Computed values

crystal  space group  case  functional  remark  volume [Å³/atom]  experimental value
4H-zinc sulfide  P6_3mc  started as P63mc  DFT-PBEsol  -  19.2  volume 19.81 Å³/atom (4-layer polytype, diffraction)
Ru3Nb2Ta  P4/mmm  -  SevenNet-0 (machine-learned potential)  -  16.2  -
ordered Hg0.5Zn0.5S0.5Se0.5  P3m1  -  DFT-PBE  -  25.2  -
zinc-blende CdSe  F-43m  -  PET-OMAD-S (machine-learned potential)  -  28.1  CdSe (P63mc): volume 28.05 Å³/atom (diffraction)
SnPbSc2O6  P4/mmm  -  vdW-DF-C09  -  14.5  -
CdCaCl4  C2/m  -  PBEsol+D3  -  24.0  -
Sn2Si3CGe4  Imm2  -1% biaxial strain in the (001) plane  DFT-r2SCAN  -  21.1  -
W2MoTa  F-43m  -  SevenNet-0 (machine-learned potential)  -  16.5  -
C36 NbCo2  P63/mmc  -  DFT-PBEsol  -  12.3  NbCo2 (Fd-3m): volume 12.95 Å³/atom (diffraction)
MoTiN2  P-3m1  -  PW91  -  9.9  -
gupeiite (triiron silicide)  -  at 5 GPa  DFT-r2SCAN  doubtful  11.0  Fe3Si (Fm-3m) at ambient pressure: volume 11.34 Å³/atom (diffraction)
Ga3In4As7  R3m  R3m order with 29% unlike pairs  DFT-PBE  -  27.1  -
Ni3Fe2  I4/mmm  -  DFT-PBE  -  11.2  -
Sr2HfPbO6  Fm-3m  at 3 GPa  MACE-MPA-0 (machine-learned potential)  -  14.6  -
ordered W0.75Mo0.25Te2  Pm  +1% biaxial strain in the (001) plane  PBE+D3(BJ)  -  24.8  -
Pt4MgAu  P-6  -  DFT-PBEsol  -  15.4  -